Computed values

CsCuO2 in Cmcm; r²SCAN+rVV10; shear modulus: 13 GPa; Young's modulus: 35 GPa
YMn2O6H in Cm, no. 8; r²SCAN+rVV10; formation energy: -2.4 eV per atom
Li3SiB2C2 in P3m1, no. 156; DFT-r2SCAN; formation energy: -0.3 eV per atom
MnWCl7 in P42/mmc; r²SCAN+U; magnetic moment: 0.0 μB per atom
AlSbOF4 in Cc, no. 9; DFT-HSE06; calculated least direct gap: 5.02 eV
Mn2Hg3Se5 in I-4m2, no. 119; r²SCAN+rVV10; formation energy: -0.5 eV per atom
MgZrF6 (magnesium fluorozirconate) in R-3, no. 148; r²SCAN+rVV10; volume: 14 Å³ per atom
MgFe3Ni3P4 in P-6m2; DFT-r2SCAN; magnetic moment: 0.0 μB per atom
rutile-type vanadium difluoride; DFT-r2SCAN; calculated least direct gap: 2.12 eV
GaPO4 (gallium orthophosphate) in Pc, no. 7; DFT-PBE; volume: 15 Å³ per atom; vs experiment: GaPO4 (P3121): volume = 12.74 Å³/atom (293 K, diffraction)
Cs2ZrCl6 (cesium hexachlorozirconate) in Fm-3m, no. 225; DFT-r2SCAN; volume: 32 Å³ per atom; vs experiment: volume = 31.31 Å³/atom (diffraction)
AgNaCl2 in R-3m, no. 166; DFT-r2SCAN; density: 3.86 g/cm³; energy above competing phases: 9 meV/atom; cohesive energy: 3.00 eV/atom
ordered CaGe0.5Si0.5N2 in Pc, no. 7; DFT-r2SCAN; magnetic moment: 0.0 μB per atom
MgCaP2Se6 in R3, no. 146; DFT-HSE06; calculated least direct gap: 3.08 eV
Hg2O (mercurous oxide) in P-1, no. 2; r²SCAN+rVV10; bulk modulus: 48 GPa
hexagonal barium monoaluminate in P63, no. 173; DFT-HSE06; calculated least direct gap: 5.88 eV; density: 4.08 g/cm³; energy above competing phases: -25 meV/atom; vs experiment: optical gap = 6.5 eV (roughly, at 10 K, by ultraviolet excitation spectroscopy, on a powder)
3R-tantalum carbosulfide; r²SCAN+rVV10; density: 9.19 g/cm³; cohesive energy: 7.15 eV/atom; states at Fermi level: 0.13 per eV per atom
RuAlO4 in P-421m, no. 113; DFT-r2SCAN; magnetic moment: 0.0 μB per atom
TaMoO4 in P-1; r²SCANh; magnetic moment: 0.0 μB per atom
spinel magnesium cobaltite; r²SCAN+U; magnetic moment: 0.0 μB per atom
PaNS in P4/nmm, no. 129, no spin; r²SCAN+rVV10; shear modulus: 83 GPa; Young's modulus: 213 GPa
CsTaB2O6 in Pmn21; DFT-r2SCAN; density: 4.90 g/cm³; cohesive energy: 6.60 eV/atom
MgSr3LiAs3 in Pm, no. 6; DFT-r2SCAN; magnetic moment: 0.0 μB per atom
Cs2CoFe2O6 in I-42d; r²SCAN+U; magnetic moment: 0.0 μB per atom